With PBEsol, we obtain for hexagonal Ti2Ir2SiGe (P-6m2) a volume of 14 Å³ per atom.

With r2SCAN, we obtain for triclinic La4Co3NiO10 (P-1) a volume of 13 Å³ per atom.

With optPBE-vdW, we obtain for monoclinic Ta2Nb5V5 (P2/m) a volume of 16 Å³ per atom.

With HSE06, we obtain for tetragonal Cs2TlVSe4 (I-42m) a volume of 37 Å³ per atom.

Calculations on monoclinic InAl4As2Sb3 (Cm) with PET-MAD-S 1.6+D3(BJ) (machine-learned potential) yield a volume of 27 Å³ per atom.

Calculations on LaAuGa6 (P4/mmm) with r2SCAN yield a volume of 20 Å³ per atom.

Calculations on monoclinic LaPbO2Cl (P21/m) with SevenNet-0+D3(BJ) (machine-learned potential) yield a volume of 22 Å³ per atom.

Calculations on K2VBr6 (Fm-3m) with r2SCAN yield a volume of 30 Å³ per atom.

Calculations on monoclinic Ga2Te2S3 (C2/m) with PET-OMAD-S+D3(BJ) (machine-learned potential) yield a volume of 23 Å³ per atom.

With PET-OMat-S (machine-learned potential), we obtain for trigonal RuIr (P-3m1) a volume of 14 Å³ per atom.

Calculations on Ir4In3Sn3 (P2/m) with PET-OMat-S (machine-learned potential) yield a volume of 20 Å³ per atom.

Calculations on cubic TiTaFeCo (F-43m) with r2SCAN+rVV10 yield a volume of 14 Å³ per atom.

When AgCl (Fm-3m) is measured, the volume is 21.33 Å³/atom (diffraction). With PBEsol, we obtain for tetragonal AgCl (silver(I) chloride) (P42/mnm) a volume of 27 Å³ per atom.

With r2SCAN+SOC, we obtain for tetragonal PtIn4Ga (P4/mmm) a volume of 23 Å³ per atom.

With r2SCAN, we obtain for orthorhombic Au6Ag5In (Immm) a volume of 18 Å³ per atom.

With r2SCAN, we obtain for MgY2Ga2 (P4/mbm) a volume of 23 Å³ per atom.

With Stillinger-Weber (force field), we obtain for tetragonal HgZnTe2 (I-42d) a volume of 31 Å³ per atom.

Calculations on monoclinic Zn4STe2Se (Pm) with PBEsol yield a volume of 24 Å³ per atom.

With HSE06, we obtain for tetragonal Cs2GeBrCl4I (I4mm) a volume of 35 Å³ per atom.

With PET-OMat-S (machine-learned potential), we obtain for tetragonal Zr4CoAg (P4/mmm) a volume of 20 Å³ per atom.

Calculations on cubic Ag3SbO4 (P-43n) with LDA yield a volume of 14 Å³ per atom.

With r2SCAN, we obtain for Ta4Rh5 (I4/mmm) a volume of 15 Å³ per atom.

With MACE-MPA-0+D3(BJ) (machine-learned potential), we obtain for tetragonal Cs4KCuO2S (P4/mmm) a volume of 33 Å³ per atom.

Measurements on PuOBr (P4/nmm) find a volume of 20.41 Å³/atom (diffraction). With PBEsol, we obtain for tetragonal PuOBr (plutonium oxybromide) (P4/nmm) a volume of 20 Å³ per atom.